First-principles data

PtSSe (P3m1), at 6 GPa by r2SCAN+rVV10 -> density of electronic states g(E) within roughly 0.4 eV on either side of the Fermi level 0.215 states/eV per atom
CaZnSi2 (R-3m, no. 166) by DFT-PBEsol -> min. optical phonon freq. at Γ (imag. as negative) 61.92 1/cm
KLiMgTe2 (P3m1, no. 156) by DFT-HSE06 -> calculated E_g^dir 2.652 eV, directionally averaged hole effective mass (harmonic mean) 0.649 m_e, isotropic shear modulus μ (Hill approximation) 13.76 GPa, E_Hill 34.41 GPa, elastic constant C11 46.01 GPa, elastic constant C12 17.04 GPa
wolframite-type ScTaO4 (P2/c), +0.75% biaxial strain in the (010) plane by HSE12s -> volume per atom 12 Å³ per atom
Ba2GaNbO6 (Fm-3m) by DFT-r2SCAN -> calculated bandgap 3.7 eV
TiNbVW (F-43m, no. 216) by vdW-DF3-opt2 -> density of electronic states g(E) within roughly 0.2 eV on either side of the Fermi level 1.657 states/eV per atom, ⟨v_F⟩ 3.864 10⁵ m/s, isotropic shear modulus μ (Hill approximation) 47.15 GPa, E_Hill 130.7 GPa, elastic constant C11 272.1 GPa, elastic constant C12 150.3 GPa
ZnCd3Hg2Se4Te2 (Cm, no. 8) by DFT-r2SCAN -> theoretical density 6.353 g/cm^3, mean nearest-neighbour distance 2.643 Å, lattice parameter along the a axis 22.84 Å, unit-cell edge length b 4.383 Å, c lattice constant 7.612 Å, β angle of the conventional unit cell 109.4 deg
BaRhO6I (P312), +6.75% shear strain between [11-20] and [0001] by DFT-r2SCAN (remark: without LO-TO splitting) -> ω_max(Γ) 678 1/cm
SnMoS4 (Cm, no. 8) by DFT (LDA) -> density of electronic states g(E) within roughly 0.2 eV on either side of the Fermi level 0.338 states/eV per atom
CoBiS (Pmn21), +1.5% biaxial strain in the (010) plane by DFT-PBEsol -> calculated bandgap 0.0 eV
hexagonal InGaO3, at 3 GPa by DFT (LDA) -> volume per atom 11 Å³ per atom [experiment: InGaO3 (P63/mmc) at ambient pressure: volume = 11.42 Å³/atom (diffraction)]
antifluorite K2S by DFT-r2SCAN -> volume per atom 34 Å³ per atom [experiment: volume = 33.65 Å³/atom (diffraction)]